Computed values

PET-OMat-S (machine-learned potential) predicts that ordered Ga₀.₂₅Al₀.₇₅P₀.₅Sb₀.₅ in #8 has a volume per atom of 25.2 Å³ per atom.
DFT (r2SCAN) gives Zr₄ZnGa in #124 a volume per atom of 20.2 Å³ per atom.
PET-MAD-S 1.6 (machine-learned potential) predicts that Nb₆GaGe in #200 has a volume per atom of 17.3 Å³ per atom.
DFT (PBEsol) predicts that Cs8AgAu3Bi4 in C2/m has a volume per atom of 42.2 Å³ per atom.
r2SCAN+D4 gives Zn₃SeTe₂ in #9 a volume per atom of 26.2 Å³ per atom.
r2SCAN+D3(BJ)-ATM gives ordered CuGa₂PSe₁.₅S₀.₅ in #5 a volume per atom of 20.5 Å³ per atom.
DFT (PBEsol) predicts that Au₄Ag₇Sb in #12 has a volume per atom of 17.4 Å³ per atom.
rVV10 gives CrGaSe₃ in #11 a volume per atom of 24.2 Å³ per atom. In the lab, CrGaSe3 (Pnma) shows a volume of 23.41 Å³/atom (diffraction).